Computed values

| compound | space group | system | lab value | method | result |
|---|---|---|---|---|---|
| BaMgZrSe4 | P4/nbm, no. 125 | +0.8% biaxial strain in the (001) plane | - | DFT-PBEsol | computed smallest direct gap 2.294 eV |
| beta-PbO2 | P42/mnm | -2.4% biaxial strain in the (100) plane | - | HSE12s | computed smallest direct gap 1.323 eV; energy relative to the unstrained cell 10.10 meV/atom; mean in-plane stress, positive in tension -5.073 GPa |
| BaSr3O4 | Pm-3m, no. 221 | +2% biaxial strain in the (001) plane, other dimensions held | - | DFT-HSE06 | computed smallest direct gap 3.885 eV; energy relative to the unstrained cell 8.814 meV/atom; mean in-plane stress, positive in tension 3.651 GPa |
| Sc3Bi2AgSe8 | R3m, no. 160 | - | - | DFT-HSE06 | computed smallest direct gap 1.798 eV |
| MgCdZnS3 | R3m | +2% uniaxial strain along [11-20] | - | HSE12s | computed smallest direct gap 2.919 eV |
| MgHgZn2S4 | P3m1, no. 156 | - | - | GLLB-SC | computed smallest direct gap 2.183 eV |
| K2AuH5 | I4mm, no. 107 | - | - | DFT-r2SCAN | computed smallest direct gap 1.939 eV |
| Mg3ZnO4 | Pm-3m | -4.5% uniaxial strain along [111], other dimensions held | - | QSGW | computed smallest direct gap 7.491 eV |
| CsIn3Br4 | Cmmm, no. 65 | - | - | DD-RSH-CAM | computed smallest direct gap 3.000 eV |
| CdGaSbSe | R3m, no. 160 | - | - | r2SCAN0 | computed smallest direct gap 1.724 eV |
| SrGeNb2O8 | C2/m, no. 12 | -1% biaxial strain in the (001) plane | - | SOGGA11-X | computed smallest direct gap 8.109 eV |
| Al2NP | R3m | at 5 GPa | - | r2SCAN0 | computed smallest direct gap 1.287 eV |
| CsKCdS2 | P3m1, no. 156 | - | - | RS-DDH | computed smallest direct gap 2.176 eV |
| Sc5YO9 | P3m1 | - | - | TASK | computed smallest direct gap 4.887 eV |
| CsNa2BiBr6 | R3, no. 146 | - | - | DFT-HSE06 | computed smallest direct gap 4.517 eV |
| Na3As-type sodium phosphide | - | - | - | DFT-HSE06 | computed smallest direct gap 1.137 eV |
| Na3Sr3P2Sb | P-62m, no. 189 | - | - | DFT-HSE06 | computed smallest direct gap 1.542 eV |
| ZnSnSb2 (zinc tin antimonide) | I-42d, no. 122 | -3% uniaxial strain along [110] | unstrained ZnSnSb2 (chalcopyrite, I-42d): band gap 0.4 eV | DFT-HSE06 | computed smallest direct gap 0.362 eV |
| alpha-calcium fluoride | - | - | smallest direct gap 11.7 eV (fluorite, single crystal, Γ15-Γ1 interband transition, above exciton peak, reflection spectra) | r2SCAN+D4 | computed smallest direct gap 8.328 eV |
| KNaMg2Sn4O10F2 | C2/m | - | - | B3LYP | computed smallest direct gap 3.871 eV |
| CsTlSe | P4/nmm, no. 129 | - | - | DFT-PBEsol | computed smallest direct gap 0.967 eV |
| HfZrPtSe6 | P3m1, no. 156 | - | - | HSEsol | computed smallest direct gap 1.384 eV |
| AgAu2TeSe3Cl | Cm, no. 8 | - | - | DFT-HSE06 | computed smallest direct gap 1.742 eV |
| MgTe (magnesium telluride) | Pmmn, no. 59 | - | MgTe (F-43m): band gap 3.5 eV (quoted in the Experimental column of Table 1) | DFT-PBEsol | computed smallest direct gap 2.280 eV |